DFT results

GGA-PBE gives Mg2ScGa3O8 in Cm a lattice constant a of 17.05 Å, a lattice constant b of 3.285 Å, a lattice constant c of 5.700 Å, a density of 4.508 g/cm³, a mean distance to the nearest neighbour of 1.970 Å and a β of the conventional cell of 96.38 °.
GGA-PBE gives rhombohedral ordered HgS$_{0.5}$Se$_{0.5}$ in R$\bar{3}$m (remark: doubtful) a formation energy of 0.0 eV per atom.
revPBE gives tetragonal CoPtNi$_2$Al$_4$ intermetallic in I4/mmm (-0.5% biaxial strain in the (001) plane) a magnetic moment of 0.1 μB per atom.
GGA-PBEsol gives trigonal ordered CuIn$_{0.5}$Ga$_{0.5}$O$_2$ in P$\bar{3}$m1 (+1.5% uniaxial strain along [0001], other dimensions held) an energy relative to the unstrained cell of 3.268 meV/atom and a uniaxial stress, positive in tension of 5.953 GPa.
MACE-MPA-0 (machine-learned potential) gives rhombohedral Nb$_3$Mo$_3$CoAg intermetallic in R3 (remark: without LO-TO splitting) a highest zone-center phonon of 209 cm⁻¹.
r2SCAN meta-GGA gives orthorhombic cadmium vanadium oxide (CdVO$_3$) in Cmmm a magnetic moment of 0.2 μB per atom. Experiment gives CdVO3 (Pnma) a net moment of 0.2 μB/atom (roughly, at 2 K, by SQUID magnetometry, on a polycrystal).
r2SCAN meta-GGA predicts that wolframite NiWO$_4$ (-1.5% biaxial strain in the (001) plane) (remark: doubtful) has a hole mass (harmonic mean over directions) of 1.575 m_e.
PW91 gives tetragonal ruthenium cobalt silicide (RuCoSi$_2$) in P4/mmm (at 3 GPa) a volume of 12 Å³ per atom.
PBEsol+D3(BJ) gives tetragonal NaSH in P4/nmm a volume of 17 Å³ per atom.
GGA-PBEsol gives gamma-MgH2 in Pbcn (+1% biaxial strain in the (001) plane) a hole mass (harmonic mean over directions) of 1.001 m_e.
GGA-PBEsol gives monoclinic In$_2$CuSn intermetallic in C2/m (at 1 GPa) a volume of 21 Å³ per atom.
PBE+rVV10L predicts that V3S4 in C2/m has a computed band gap of 0.0 eV.
GGA-PBE predicts that monoclinic Sr$_2$Hf$_2$Pb$_2$Bi intermetallic in Cc (+4.5% shear strain between [001] and [010]) has a mean distance to the nearest neighbour of 3.055 Å, a shortest distance from Bi to its first shell of neighbours of 2.998 Å and a longest distance from Bi to its first shell of neighbours of 3.428 Å.
GGA-PBE predicts that tetragonal ordered In$_{0.5}$Al$_{0.5}$AsN$_2$ in P$\bar{4}$m2 has a computed band gap of 0.0 eV.
r2SCAN meta-GGA predicts that InB5N2Sb4 in P3m1 has a formation energy of 0.4 eV per atom.
r2SCAN+rVV10 predicts that monoclinic Ge$_2$BiSb$_3$Te$_8$ in Pm has a computed band gap of 0.0 eV.